{"compound": "Bi2 Mn1 Te4", "system": "2D sheet, bilayer, 0° twist, Te atop Bi", "method": "LDA", "valence band maximum below the vacuum level [eV]": 4.8}
{"compound": "Hf1 S2 Se1 Te1 Zr1", "space_group": "Cm", "system": "1/1 SL", "method": "r2SCAN+D3(BJ)", "mean bond length at the Hf site for 6-fold coordination [Å]": 2.585, "mean bond length at the Zr site for 6-fold coordination [Å]": 2.747}
{"compound": "Fe1 I2", "system": "2D sheet", "method": "LDA", "DOS within ~0.2 eV of EF [states/eV per atom]": 1.260, "electron spin polarization in an energy window around EF [%]": -97.88, "highest spin magnetic moment among all atomic sites [μB]": 3.246}
{"compound": "W6ReMo", "space_group": "P2/m", "system": "1 + 1 superlattice", "method": "PBEsol", "incompressibility [GPa]": 326}
{"compound": "cubic AlLaO3", "space_group": "Pm-3m", "experimental value": "AlLaO3 (R-3c): band gap = 5.6 eV (single crystal, optical measurement)", "method": "GW (G₀W₀@PBEsol)", "calculated band gap Eg [eV]": 4.8}
{"compound": "CuPt-ordered In0.5Al0.5P", "method": "SevenNet-l3i5 (machine-learned potential)", "volume [Å³/atom]": 23}
{"compound": "Li1 Na1 Sb2 Se4", "space_group": "P21/m", "system": "2/2 SL", "method": "PBE", "volume [Å³/atom]": 26}
{"compound": "Bi1 Sb1 Se3", "system": "2D sheet, double layer, interlayer rotation 180°, Se–Se eclipsed across the interface", "method": "PBEsol+D3", "bilayer binding energy [J m-2]": 0.240}
{"compound": "cubic CsPbCl3", "method": "PBEsol", "hole conductivity effective mass (directional harmonic mean) [m_0]": 0.177}
{"compound": "Bi1 S1 Sb1 Te2", "system": "2D sheet, bilayer, 0° twist, Te atop S", "method": "r2SCAN+rVV10", "remark": "doubtful", "valence band maximum below the vacuum level [eV]": 6.2}
{"compound": "Ir1 Ni1 Y1", "space_group": "Imma", "system": "1/1 SL", "method": "PET-OMat-S (machine-learned potential)", "volume [Å³/atom]": 17}
{"compound": "Bi1 Fe1 O3", "space_group": "R3c", "experimental value": "Bi1 Fe1 O3 (perovskite): saturation moment per atom = 0.01 μB (in a saturating field, 5 K, weak ferromagnetism of canted antiferromagnet, epitaxial film, SQUID magnetometry)", "method": "WC", "remark": "not the ground state", "total magnetic moment per atom [μB/atom]": 0.6}
{"compound": "C", "system": "sheet, two layers, parallel, C over a hollow", "method": "r2SCAN+rVV10", "bilayer binding energy [J m-2]": 0.343}
{"compound": "As2 Ba1 Ni1 Pd1", "space_group": "P21/m", "system": "1/1 SL", "method": "PET-OMat-S (machine-learned potential)", "heat of formation [eV/atom]": -0.7}
{"compound": "LaCoNiGe2", "space_group": "P4/nmm", "system": "1 + 1 superlattice", "method": "vdW-DF-C09", "volume [Å³/atom]": 17}
{"compound": "Ni1 Si1 V6", "space_group": "Pm-3", "system": "1/1 SL", "method": "LDA", "calculated band gap Eg [eV]": 0.0}
{"compound": "S1 Te1 W1", "system": "2D sheet, bilayer, 180° twist, S on top of W", "method": "optB86b-vdW", "remark": "doubtful: the gap is so narrow that the bands may be crossed or inverted", "calculated band gap Eg [eV]": 0.1}
{"compound": "As1 Ge1 P1 Zn1", "space_group": "I212121", "system": "1/1 SL", "method": "PBEsol", "calculated band gap Eg [eV]": 0.8}
{"compound": "cubic CsPbF3", "space_group": "Pm-3m", "experimental value": "a = 4.8 Å (diffraction), density = 6 g/cm³", "method": "PBEsol", "a-axis lattice constant [Å]": 4.809, "calculated density [g/cm^3]": 5.928, "mean nearest-neighbour distance [Å]": 2.604, "mean bond length at the Pb site for 6-fold coordination [Å]": 2.405}
{"compound": "WSeS", "space_group": "P3m1", "system": "3 + 3 superlattice", "method": "GFN1-xTB (tight binding)", "volume [Å³/atom]": 18}
{"compound": "As2 Cr1 Nb1 W2", "space_group": "P4mm", "method": "PET-OMat-S (machine-learned potential)", "heat of formation [eV/atom]": 0.0}
{"compound": "S2 Se2 Ti1 Zr1", "space_group": "P3m1", "system": "4/4 SL", "method": "PBE+D3(BJ)", "incompressibility [GPa]": 39}
{"compound": "half-Heusler MgCuSb", "space_group": "F-43m", "method": "r2SCAN", "heat of formation [eV/atom]": -0.3}
{"compound": "Cd1 Mg1 S4 Zn2", "space_group": "P3m1", "system": "1/1 SL", "method": "HSE06", "calculated band gap Eg [eV]": 2.9}
{"compound": "TiVCo4Sn2", "space_group": "P4/mmm", "system": "1 + 1 superlattice", "method": "PET-OMat-S (machine-learned potential)", "G_Hill [GPa]": 88.00, "polycrystalline Young's modulus (Hill) [GPa]": 224.4, "Poisson's ratio (Voigt–Reuss–Hill average)": 0.275, "aggregate compressional wave velocity VP [km s⁻¹]": 5.752, "polycrystalline shear wave velocity [km s⁻¹]": 3.204, "Debye temperature (elastic) [K]": 442.3}
{"compound": "A15 Nb3Pt", "space_group": "Pm-3n", "experimental value": "band gap = 0 eV (A15, a metal, no gap)", "method": "PBEsol", "calculated band gap Eg [eV]": 0.0}
{"compound": "Nb1 O8 Ta1 Y2", "space_group": "P1", "system": "1/1 SL", "method": "PBE", "mean bond length at the Ta site for 7-fold coordination [Å]": 2.081}
{"compound": "ordered CdS0.5Se0.5", "space_group": "P-4m2", "method": "LDA", "calculated band gap Eg [eV]": 0.4}
{"compound": "Cr1 N4 V1 W2", "space_group": "P2/m", "system": "1/1 SL", "method": "PBEsol", "calculated band gap Eg [eV]": 0.0}
{"compound": "Mo1 Se2", "system": "2D sheet", "method": "LDA", "calculated minimum direct energy gap [eV]": 1.634}
{"compound": "Cl2 I2 K1 Li2 Na1", "space_group": "R3m", "system": "1/1 SL", "method": "PBE+D3", "electron band mass [m_0]": 0.40}
{"compound": "Ge2 Mo1 Si2 W1", "space_group": "P4mm", "system": "2/2 SL", "method": "PET-OMAD-S (machine-learned potential)", "volume [Å³/atom]": 14}